With PET-MAD-S 1.6+D3(BJ) (machine-learned potential), we obtain for ZrSiO4 in P4/nbm a mean atomic volume of 9.7 Å^3/atom. Experimentally, ZrSiO4 (I41/amd) has a volume of 10.90 Å³/atom (diffraction).
With GGA-PBEsol, we obtain for La4PAsSb2 in P2/m (uniaxially strained by -1% along [001]) a mean atomic volume of 30.3 Å^3/atom.
Calculations on Al4N3As in R-3m with r2SCAN meta-GGA yield a mean atomic volume of 10.8 Å^3/atom.
With DFT-LDA, we obtain for Ag2B2SeTe3 in C2 a mean atomic volume of 21.5 Å^3/atom.
Calculations on Ni5Al3 in Cmmm ((010) in-plane biaxial strain of +2%) with CHGNet 0.3.0 (machine-learned potential) (remark: doubtful: it relaxed to a cell whose proportions differ from the given one's by over 8%) yield a mean atomic volume of 11.8 Å^3/atom.
Calculations on Mg4IrCu in I422 (at 10 GPa) with r2SCAN meta-GGA yield a mean atomic volume of 16.1 Å^3/atom.
Calculations on CaMgTi4O8 in Amm2 with HSE06 hybrid DFT yield a mean atomic volume of 10.2 Å^3/atom.
Calculations on CuAl2-type Ta2Ni in I4/mcm (-1% biaxial strain in the (100) plane) with r2SCAN+SOC yield a mean atomic volume of 15.3 Å^3/atom. Experiment gives unstrained Ta2Ni (I4/mcm) a volume of 15.69 Å³/atom (diffraction).